intermetallic RuCu3 (space group Pmmm)
functional: PET-OMat-S (machine-learned potential)
formation enthalpy: 0.21 eV per atom

hafnium orthosilicate (space group Fmmm)
functional: MS2
remark: doubtful: it includes the strain energy of another functional's geometry
formation enthalpy: -3.10 eV per atom
expt.: HfSiO4 (I41/amd): formation enthalpy = -2050 kJ/mol (powder, 298 K, drop solution calorimetry)